cubic NaPb₃ (#221) by PET-OMat-S (machine-learned potential) => volume 30.3 Å³ per atom; vs experimental value: volume 29.13 Å³/atom (diffraction)
HgMgSeTe (R3m) by HSE06 => calculated smallest direct gap 1.034 eV
MgZnO2 (R-3m) by LDA (remark: doubtful: it includes the strain energy of another functional's geometry) => energy relative to the C2/m order 8.272 meV/atom
orthorhombic TiV₂NbO₈ (#47), under an applied pressure of 20 GPa by PBEsol => density of states within about 0.4 eV of the Fermi level 0.458 states/eV per atom, spin polarisation near the Fermi level 73.93 %, largest spin moment on one atom 1.011 μB
tetragonal La₂TiRuO₆ (#123), under an applied pressure of 8 GPa by r2SCAN => lattice constant a 3.928 Å, lattice constant c 7.692 Å, density 7.315 g/cm³, mean distance to the nearest neighbour 2.078 Å, shortest distance from Ti to its first shell of neighbours 1.869 Å, longest distance from Ti to its first shell of neighbours 1.964 Å
PtPdAuIn (Pmm2), +1% biaxial strain in the (001) plane by SCAN => density of states within about 0.2 eV of the Fermi level 0.279 states/eV per atom, mean Fermi velocity 8.413 10⁵ m/s
orthorhombic Ba₃HfZr₂O₉ (#65) by PBEsol => volume 14.6 Å³ per atom
tetragonal Ba₂FeNbO₆ (barium iron niobate) (#123), (001)-plane biaxial strain: -1% by PET-OMat-S (machine-learned potential) => energy relative to the unstrained cell 2.537 meV/atom, mean in-plane stress, positive in tension -2.973 GPa
cubic Fe₃In (#221) by PBE => elastic constant C12 133.8 GPa, elastic constant C44 105.1 GPa, largest spin moment on one atom 2.416 μB, Poisson's ratio (Hill average) 0.331
Hf6TaC7 (R-3m) by PBEsol => calculated band gap 0.00 eV
B2 PtMn (Pm-3m), at 10 GPa by MACE-MPA-0 (machine-learned potential) => volume 14.5 Å³ per atom; vs experimental value: PtMn (P4/mmm) at ambient pressure: volume 14.66 Å³/atom (diffraction)
tetragonal Mg₂HgSeTe₂ (#119), (001) biaxial strain, ε∥ = +3.6%, ε⊥ = 0 by HSE06@PBE => calculated band gap 1.41 eV
NaMg2Ta3O10 (P4/mmm) by B3LYP => calculated smallest direct gap 4.091 eV
cubic gallium arsenide by HSE06+D3(BJ) => calculated smallest direct gap 1.056 eV; vs experimental value: band gap 1.43 eV (bulk)
orthorhombic Ba₃Ti₂SnO₉ (#65), under an applied pressure of 10 GPa by PBEsol+U => calculated smallest direct gap 2.798 eV
hexagonal AlMoCo₆ (#187) by PBEsol => density of states within about 0.2 eV of the Fermi level 1.262 states/eV per atom, spin polarisation near the Fermi level -47.99 %, largest spin moment on one atom 0.929 μB